We ran HSE on Mg₂₅Al₂O₂₈ (R3̄m) and found that its computed energy gap is 6.31 eV.

We ran HSE on α-cristobalite GeO2 (P41212) and found that its computed energy gap is 5.45 eV. Experimentally, GeO2 (amorphous) has an optical gap of 5.63 eV.

When PdCu₃Ga₂ (P3̄m1) is calculated with r²SCAN, the computed energy gap is 0.00 eV.

We ran HSE06+D3 on As15Te2S16Br15 (P1) and found that its computed energy gap is 2.16 eV.

When tin(IV) selenite (Pa3̄) is calculated with HSE, the computed energy gap is 4.68 eV.

When GdGe₁₇Si₆O₄₇F (P1) is calculated with HSE, the computed energy gap is 4.95 eV.

When RbGe₄BSe₁₀ (I4̄) is calculated with r2SCAN+rVV10, the computed energy gap is 2.03 eV.

We ran PBE0 on GaAl₃O₆ (R3̄c) and found that its computed energy gap is 7.70 eV. As measured, GaAl3O6 (alloy, R-3c) has a band gap of 7.88 eV (film, XPS energy-loss onset).

When Tl₂Ti₂O₇ (Fd3̄m) is calculated with HSE, the computed energy gap is 0.63 eV.

When Cs₂InGaF₆ (R3̄m) is calculated with HSE, the computed energy gap is 4.62 eV.

We ran r²SCAN on LaBi₃TeO₈ (Cm) and found that its computed energy gap is 1.82 eV.

When KBaZrTaO6 (F-43m) is calculated with DD-RSH-CAM with spin-orbit coupling, the computed energy gap is 5.18 eV.

When KBaHgSeSF (Pmmn) is calculated with G0W0 with spin-orbit coupling, the computed energy gap is 2.18 eV.

We ran r²SCAN on Mg₃₁Zn₈RuO₄₀ (P4/mmm) and found that its computed energy gap is 1.41 eV.

When BaSc₈C₄ (P2₁/m) is calculated with r²SCAN, the computed energy gap is 0.00 eV.

We ran HSE on distorted inverse spinel lithium copper vanadate and found that its computed energy gap is 3.32 eV. Experiment gives LiCuVO4 (Imma) an optical gap of 2.15 eV (single crystal, along b, ellipsometry on cooling).

We ran r2SCAN+rVV10 on Be4As2O (I-42d) and found that its computed energy gap is 0.68 eV.

When tetragonal lanthanum vanadate is calculated with HSE, the computed energy gap is 4.68 eV. In the lab, LaVO4 (monoclinic monazite, P21/c) shows a band gap of 3.5 eV (powder).

When Cu₃ZnAlSnO₆ (C2) is calculated with HSE, the computed energy gap is 2.37 eV.

When Ca6Zn2As2Se5 (R-3m) is calculated with G0W0 with spin-orbit coupling, the computed energy gap is 1.78 eV.

We ran HSE on AgPdF₆ (P1̄) and found that its computed energy gap is 2.33 eV.

We ran r²SCAN on Co₄IrPt₄ (C2/m) and found that its computed energy gap is 0.00 eV.

When MgZr₃Sn₃O₁₃ (P6₃) is calculated with HSE, the computed energy gap is 5.33 eV.

When HgCd3Zn2Te2Se4 (Pm) is calculated with r2SCAN+rVV10, the computed energy gap is 0.81 eV.

We ran HSE on CdZn4Be3Se8 (Cmm2) and found that its computed energy gap is 2.90 eV.

We ran r²SCAN on Nb₈Fe₉Al₇ (R3̄m) and found that its computed energy gap is 0.00 eV.

We ran HSE on Na₂ZnB₂O₅ (C2/c) and found that its computed energy gap is 5.46 eV.

We ran G0W0 with spin-orbit coupling on Cd3BeO4 (P-43n) and found that its computed energy gap is 1.53 eV.

When Zr₂GeO₆ (P2/c) is calculated with HSE, the computed energy gap is 5.43 eV.

We ran r2SCANh on Ca₆Cu₆BiSbP₄ (P6̄) and found that its computed energy gap is 0.38 eV.

When B₂TeF₆ (P3₁21) is calculated with HSE, the computed energy gap is 2.68 eV.

When Mg5TeSe4 (R3m) is calculated with HSE06+D3, the computed energy gap is 1.53 eV.